Simulation summary

Within rVV10, CdAsI (space group No. 11) (ε_biax = -1.5% in the (001) plane) is found to have a theoretical band-gap energy of 0.0 eV.
YAgTe₂ (space group No. 12) was studied in PET-OMAD-S (machine-learned potential), where its average volume per atom equals 29 Å^3/atom.
Within DD-RSH-CAM, ScBiO₃ (space group No. 12) is found to have a theoretical band-gap energy of 4.0 eV.
MgZnBi4Se8 (space group R3m) was studied in WC, where its theoretical band-gap energy equals 0.4 eV.
IrPt₆Ag₃ (space group No. 156) was studied in MACE-MPA-0 (machine-learned potential), where its incompressibility equals 181 GPa.
TaNbAsBi (space group No. 8) was studied in DFT (PBEsol), where its formation enthalpy equals -0.1 eV/atom.
Within DFT (PBEsol), CuAl2O4 (space group Fd-3m) (at 9 GPa) is found to have a total magnetic moment per atom of 0.1 Bohr magnetons per atom.
Within DFT (PBEsol), Cd₂ZnWO₆ (space group No. 14) (shear strain of +3% between the [001] and [010] directions) is found to have a harmonic average of the effective mass of holes over crystal directions of 0.691 m₀, a strain energy per atom of 1.843 meV per atom and a τ of 1.710 GPa.
A15 V3Pt (space group Pm-3n) (-3% uniaxial strain along [111]) was studied in MS1, where its D(E) averaged from about 0.2 eV below to about 0.2 eV above EF equals 1.271 states/eV per atom.
Within MS-B86bl, Li₇Al (space group No. 2) (using the Ag₇Al cell parameters) is found to have a theoretical band-gap energy of 0.0 eV.
Ti₂Cu₃Ni (space group No. 65) was studied in r2SCAN meta-GGA, where its lowest ω_opt(Γ) (< 0 if imaginary) equals 77.78 cm⁻¹.
Within DFT (PBEsol), ordered AgCd₀.₅Zn₁.₅GaS₄ (space group No. 1) is found to have an average volume per atom of 21 Å^3/atom.
Si₆H₁₈F₂N₂Pd (space group No. 12) was studied in r2SCAN+rVV10+SOC, where its theoretical band-gap energy equals 2.5 eV.
Within DFT (PBEsol), YbPd₂Pt (space group No. 123) (ε_biax = -0.8% in the (001) plane) is found to have an average volume per atom of 16 Å^3/atom.
Mg₂Pb₃S₃Se₂ (space group No. 44) (external pressure of 4 GPa) was studied in HSE06 hybrid DFT, where its lattice parameter along the a axis equals 3.942 angstrom, its lattice constant b equals 5.729 angstrom, its lattice constant c equals 20.21 angstrom, its mass per unit volume equals 6.726 g/cm^3, its mean distance to the closest neighbouring atom equals 2.713 angstrom and its shortest Se nearest-neighbour distance equals 2.803 angstrom.
K₃SiBr₇ (space group No. 127) was studied in HSE06@PBE, where its theoretical lowest direct bandgap equals 2.983 eV.
Within evGW0@r2SCAN, TaOBr2I (space group C2/m) is found to have a theoretical lowest direct bandgap of 3.434 eV.
CdSnAs₂ (space group No. 40) was studied in HSE06 hybrid DFT (remark: doubtful: it includes the strain energy of another functional's geometry), where its total-energy difference E − E(ordered I-42d) equals 39.76 meV per atom.
β-InSe (relaxed from P63/mmc) was studied in DFT-LDA, where its theoretical band-gap energy equals 0.2 eV. As measured, it has a band gap of 1.34 eV (12 K, photoluminescence).
SbGa₅N₅As (space group No. 156) was studied in r2SCAN+rVV10, where its D(E) averaged from about 0.4 eV below to about 0.4 eV above EF equals 0.072 states/eV per atom.
Within DFT (PBEsol), Fe₇Pb (space group No. 139) is found to have a formation enthalpy of 0.2 eV/atom.
Within HSE06 hybrid DFT, Ba₂PdNiSb₂ (space group No. 187) (ε_biax = +2.4% in the (0001) plane) (remark: doubtful: the cells may be in different spin or electronic states, so their differences needn't come from the stated change) is found to have a D(E) averaged from about 0.2 eV below to about 0.2 eV above EF of 0.379 states/eV per atom, a spin polarisation in the vicinity of the Fermi level of -40.55 %, a largest local magnetic moment (spin contribution) of 0.680 μB, a strain energy per atom of 8.583 meV per atom and a mean in-plane stress (negative in compression) of 2.229 GPa.
L1₂-ordered Pt₃Ag (ε_[111] = +2.25%, uniaxial) was studied in PET-MAD-S 1.6 (machine-learned potential), where its average volume per atom equals 16 Å^3/atom. Experiment gives unstrained Pt3Ag (Pm-3m) a volume of 14.83 Å³/atom (diffraction).
Within DFT (PBEsol), Pt₅NiAg₄ (space group No. 123) (using the Pt₅NiZn₄ cell parameters) is found to have a mean distance to the closest neighbouring atom of 2.623 angstrom and an average distance from the Ag site to its 12 nearest neighbors of 2.727 angstrom.
Within WC, Ba₂Ag₃Se₂S₂ (space group No. 139) is found to have a theoretical band-gap energy of 0.0 eV.
AgZnTe₂ (space group No. 43) was studied in BEEF-vdW, where its D(E) averaged from about 0.4 eV below to about 0.4 eV above EF equals 0.585 states/eV per atom.
Within r2SCAN meta-GGA, BaCaSnBiO₆ (space group No. 216) is found to have a formation enthalpy of -2.1 eV/atom.
Within MACE-MPA-0 (machine-learned potential), Ba3Al2O6 (space group I4/mmm) is found to have an elastic constant C44 of 47.35 GPa and an isotropic Poisson ratio (VRH) of 0.286.
MgSnCl6 (space group R-3) was studied in r2SCAN meta-GGA, where its elastic constant C13 equals 21.43 GPa, its elastic constant C33 equals 69.39 GPa, its elastic constant C44 equals 25.98 GPa, its longitudinal sound speed in the polycrystalline material equals 4.311 km s⁻¹, its shear sound speed (polycrystalline) equals 2.603 km s⁻¹ and its Debye temperature ΘD from the average sound velocity equals 298.5 K.
Within TASK, ordered Cd₀.₂₅Zn₀.₇₅Se (space group No. 121) is found to have a theoretical band-gap energy of 2.6 eV. When Cd0.25Zn0.75Se (alloy, F-43m) is measured, the band gap is 2.46 eV (film, 15 K, photoluminescence).
VCuGa2 (space group P4/mmm) was studied in DFT (PBEsol), where its D(E) averaged from about 0.2 eV below to about 0.2 eV above EF equals 0.353 states/eV per atom, its average band velocity magnitude at EF equals 4.166 10⁵ m/s, its GH equals 81.11 GPa, its isotropic Young's modulus in the Voigt–Reuss–Hill (VRH) scheme equals 206.4 GPa, its elastic constant C11 equals 242.8 GPa and its elastic constant C12 equals 99.70 GPa.
Within vdW-DF-C09, MoMnF5 (space group C2/c) (remark: doubtful: it includes the strain energy of another functional's geometry) is found to have a formation enthalpy of -2.4 eV/atom.